Computed values

When MgRh2Si (space group Fm-3m) is calculated with r²SCAN, the net moment is 0.00 μB/atom. When the (110) facet of K2MgSnTe4 (space group I-42m) is calculated with r²SCAN, the ionization energy is 3.68 eV. When a substitutional Sn impurity at the P site in Al2BiP (space group I-42d) is calculated with r²SCAN+rVV10, against HSE06's band edges, the defect's donor level, below the conduction-band bottom is 1.14 eV, the defect's acceptor level, above the valence-band top is 0.66 eV and the defect's deepest level, from the nearer band edge is 0.66 eV. We ran r²SCAN+D4 on GeSi2As3 (space group Cm) and found that its energy of formation is -0.08 eV/atom. We ran derived from HSE06, and from the study of doping limits (r²SCAN, against HSE06's band edges) on orthorhombic ruthenium ditelluride and found that its span between the two doping limits is 2.36 eV. We ran r²SCAN on the (110) surface of Ba2CaIrO6 (space group Fm-3m) (slab: large) and found that its adsorption energy of O by r2SCAN is 2.06 eV. When Sc6Ga2O (space group P2_1/c) is calculated with r²SCAN (remark: the magnetic order is undecided), the largest atomic moment is 0.30 μB, the magnetisation is 0.25 T, the size of the spin polarisation at Fermi level is 37 % and the lead of parallel spins over the best other order is 1 meV per magnetic atom. We ran r²SCAN on the (111) surface of antiperovskite Mn3SnN (space group Pm-3m) and found that its surface energy is 1.09 J/m2. When bismuth magnesium titanate (space group P2_1/c) is calculated with HSE, the theoretical least direct gap is 3.58 eV and the theoretical band gap with spin-orbit coupling is 2.94 eV. When CdInAlO4 (space group Cmcm) is calculated with G0W0 with the Bethe-Salpeter equation (from r²SCAN) (remark: estimated for the indirect exciton, with the direct one at 3.27 eV), the theoretical optical gap by G0W0 and the Bethe-Salpeter equation is 3.09 eV. When Cs3CdTe3 (space group C2/m) is calculated with GGA-PBEsol, the bulk modulus is 14 GPa. When NaGaSe2 (space group Pna2_1) is calculated with r²SCAN, the net moment is 0.00 μB/atom. When Al8Ge (space group I4/mmm) is calculated with revTPSS, the net moment is 0.00 μB/atom. We ran r²SCAN on the (081) facet of Th5Cu6 (space group Cmmm) and found that its work function is 3.47 eV. When Ta2W4Mo (space group R-3m) is calculated with r²SCAN, the bulk modulus is 279 GPa. We ran r²SCAN on Sc9Ga3O2 (space group P-3m1) and found that its density is 4.31 g/cm³, its energy above competing phases is 23 meV/atom, its cohesive energy is 4.87 eV/atom and its states at Fermi level is 0.51 per eV per atom. When the (210) facet of Cd5OS4 (space group I-4) is calculated with r²SCAN+rVV10, the ionization energy is 6.20 eV. When the (110) facet of La3InTe6 (space group Pnnm) is calculated with r²SCAN, the surface energy is 0.47 J/m2. We ran r²SCAN on the (0001) facet of PaPt5 (space group P-3m1) and found that its work function is 5.40 eV. When V3W5 (space group P4/mmm) is calculated with r²SCAN, the net moment is 0.00 μB/atom. We ran r²SCAN on the (221) surface of B2 ZrCo (space group Pm-3m) and found that its surface energy is 2.21 J/m2. We ran r²SCAN+rVV10 on calcite lutetium borate and found that its volume is 11.2 Å³/atom. In experiments on it, the volume is 11.31 Å³/atom (diffraction). We ran r²SCAN+rVV10 on CuZnGaSe3 (space group I-42d) and found that its shear modulus is 31 GPa and its Young's modulus is 82 GPa. We ran HSE on Sr5Ga6O14 (space group P2_1/c) and found that its energy of formation is -2.41 eV/atom. We ran the study of doping limits (r²SCAN+rVV10, against HSE06's band edges) on Hg2GeSiAs4 (space group I-4) and found that its n-type doping limit below the conduction-band bottom is -0.49 eV and its p-type doping limit above the valence-band top is -0.21 eV. We ran HSE on lanthanum zirconate (space group Cmc2_1) and found that its net moment is 0.00 μB/atom. When ilmenite-type MnSnO3 (space group R-3) is calculated with r²SCANh, the volume is 11.9 Å³/atom. Experiment gives MnSnO3 (R-3) a volume of 12.02 Å³/atom (diffraction). We ran DD-r²SCANH with spin-orbit coupling on Be2SnGeAs4 (space group I-4) and found that its theoretical band gap is 1.21 eV. We ran r²SCAN on SmGaTe2 (space group P2_1/m) and found that its shear modulus is 36 GPa and its Young's modulus is 87 GPa. We ran HSE on pyrochlore Hg2Ni2OF6 and found that its theoretical band gap is 2.14 eV. When the (110) facet of MgZn3Se4 (space group I-42m) is calculated with band alignment in G0W0 (on r²SCAN's bands), the ionisation energy by G0W0 at the most stable face is 7.14 eV and the electron affinity by G0W0 is 3.95 eV. When the (110) facet of zinc silicate-II is calculated with G₀W₀@r²SCAN, with the vacuum from r²SCAN (remark: about 1.9 eV less on a face of like energy), the electron affinity by G0W0 at the most stable face is 4.70 eV and the ionisation energy by G0W0 at the most stable face is 10.38 eV.